First-principles data

formula; symmetry; case; method; calculated band gap [eV]; observed
rock-salt NaBr; Fm-3m; (001) surface, 6.0 Å film; HSE06@PBE; 5.4; bulk NaBr (NaCl structure, Fm-3m): band gap 7.5 eV
cotunnite (PbCl2); Pnma; -; DFT-LDA; 3.6; band gap 4.86 eV (probably a direct gap, at an unstated temperature, from optical spectra, on microcrystals embedded in NaCl)
orthorhombic As2 Si4 V3; C222, #21; (001) surface, 12.9 Å film; GGA-PBEsol; 0.0; -
monoclinic Cd3 Mg5 S5 Se3; Cm, #8; -; HSE06@PBE; 2.7; -
tetragonal As1 Co1 Li1; P4/nmm, #129; (001) surface, 6.1 Å film; GGA-PBEsol; 0.0; -
In2Al2P3As; Cmm2; -; GGA-PBE; 1.2; -
rhombohedral Bi1 Ga1 O3; R3c, #161; -; PBE0@PBE; 4.9; -
Al2 Ga1 S1 Se2; -; atomically thin sheet; PBE0@PBE; 3.5; -